Crystal, Symmetry, System, experimental value, Method, Remark, Result
ZrPtIn, P-62m, -, -, WC, -, volume 19 Å³/atom
Sn2Si3Ge5, "R3m, no. 160", -, -, DFT-LDA, -, volume 23 Å³/atom
CsCl-type rhodium aluminide, -, "+2% (111) biaxial strain, out-of-plane dimension fixed", -, DFT-LDA, without LO-TO splitting, highest zone-center phonon frequency 288 cm-1
Zn2InHgAl2, "P4mm, no. 99", -, -, optPBE-vdW, doubtful, density of states within about 0.4 eV of the Fermi level 0.358 states/eV per atom
Sr2Ca2AsS2Cl, "Imm2, no. 44", -, -, GGA-PBEsol, -, bulk modulus 47 GPa
CdZn3Te4, Pm, -, -, GGA-PBEsol, -, lowest optical phonon at the zone centre (negative if imaginary) 30.69 cm⁻¹
V3Zn, "P4/mmm, no. 123", -, -, DFT-LDA, -, volume 13 Å³/atom
Mg2SnS3, P-3m1, -, -, PET-OMAD-S (machine-learned potential), -, bulk modulus 70 GPa
P2O2Se, "I4/mmm, no. 139", -, -, SevenNet-0 (machine-learned potential), -, lowest optical phonon at the zone centre (negative if imaginary) -377.4 cm⁻¹
Ca2AuZn2, "Immm, no. 71", -, -, N12, -, density of states within about 0.2 eV of the Fermi level 0.571 states/eV per atom
Ba2ZrSnN4, I-4, -, -, GGA-PBEsol, -, elastic Debye temperature 267.2 K
Al3BN4, "P-43m, no. 215", -, -, rev-vdW-DF2, -, formation energy -1.3 eV/atom
TiZrO4, Pmc21, -, -, GGA-PBEsol, -, volume 18 Å³/atom
MgPtPd2, "P4/mmm, no. 123", -, -, GGA-PBEsol, -, bulk modulus 171 GPa
Cd2Sn2P3Sb, "C2, no. 5", "+4.5% (010) biaxial strain, out-of-plane dimension fixed", -, PET-OMat-S (machine-learned potential), -, lowest optical phonon at the zone centre (negative if imaginary) 49.90 cm⁻¹
D03 Fe3Ge, -, -, saturation moment per atom = 1.323 μB (saturation magnetisation), DFT-LDA, -, net magnetic moment 1.3 μB/atom
Heusler Co2MnGa, Fm-3m, -0.8% uniaxial strain along [110], "unstrained Co2MnGa (L21, Fm-3m): ordered moment = 3 μB (for Mn)", r2SCAN meta-GGA, -, "density of states within about 0.2 eV of the Fermi level 0.659 states/eV per atom; mean Fermi velocity 2.281 10⁵ m/s; spin polarisation near the Fermi level 17.82 %; largest spin moment on one atom 2.993 μB; energy relative to the unstrained cell 0.587 meV/atom; uniaxial stress, positive in tension -2.189 GPa"
Ta3Mo, "Cmmm, no. 65", -, -, MS-PBEl, -, density of states within about 0.2 eV of the Fermi level 1.020 states/eV per atom
Ga8PAs5Sb2, "R3m, no. 160", -, -, PET-OMAD-S+D3(BJ) (machine-learned potential), -, volume 23 Å³/atom
Ti3Ni2Ga, P4/mmm, -, -, HSE06 hybrid DFT, -, elastic constant C33 229.8 GPa; elastic constant C44 44.02 GPa; Poisson's ratio (Hill average) 0.359; longitudinal speed of sound in a polycrystal 5.667 km/s; transverse speed of sound in a polycrystal 2.656 km/s; elastic Debye temperature 367.9 K
Hf3TiRu2Pt2Sb4, "C2, no. 5", -, -, HSE06 hybrid DFT, -, density 11.30 g/cm³; mean distance to the nearest neighbour 2.670 Å; lattice constant a 13.94 Å; lattice constant b 6.261 Å; lattice constant c 6.258 Å; β of the conventional cell 116.5 °
rocksalt lead monosulfide, -, -, "smallest direct gap = 0.41 eV (rocksalt, 300 K, direct)", HISS, -, computed smallest direct gap 0.992 eV
AlB6N4P3, "R3m, no. 160", biaxially strained by +3% in the (0001) plane, -, r2SCAN meta-GGA, -, computed smallest direct gap 0.828 eV
Mg2SeTe, R-3m, -0.5% uniaxial strain along [1-100], -, optB88-vdW, -, "energy relative to the unstrained cell 0.180 meV/atom; uniaxial stress, positive in tension -0.480 GPa"
SnPtTe4, "Imma, no. 74", -, -, PET-MAD-S 1.6 (machine-learned potential), -, shear modulus (Hill average) 15.83 GPa; Young's modulus (Hill average) 39.61 GPa; Poisson's ratio (Hill average) 0.251; longitudinal speed of sound in a polycrystal 2.569 km/s; transverse speed of sound in a polycrystal 1.481 km/s; elastic Debye temperature 154.8 K
ZrPtSSe3, "Pm, no. 6", -, -, HSE06+D3(BJ), -, formation energy -1.0 eV/atom
Ni3Ag, Pm-3m, on the lattice of Ni3In, -, r2SCAN meta-GGA, -, mean distance to the nearest neighbour 2.615 Å; mean distance from the Ag site to its 12 nearest neighbours 2.615 Å
Li2Nb2Se3S, "P3m1, no. 156", -, -, r2SCAN meta-GGA, -, hole mass (harmonic mean over directions) 0.622 m_e
Ca2Cu2AsSb, "P-6m2, no. 187", "+2.4% (10-10) biaxial strain, out-of-plane dimension fixed", -, r2SCAN meta-GGA, -, computed band gap 0.0 eV
BaScSiF, "P4/nmm, no. 129", biaxially strained by -0.75% in the (100) plane, -, HSE06 hybrid DFT, "doubtful: the k-points may have missed a band edge, or a crossing of bands", computed band gap 1.4 eV
ScTaAu8, "P4/m, no. 83", -, -, r2SCAN meta-GGA, -, volume 17 Å³/atom
LiAuO2, Cmcm, -, -, r2SCAN meta-GGA, -, mean electron effective mass 0.88 m_e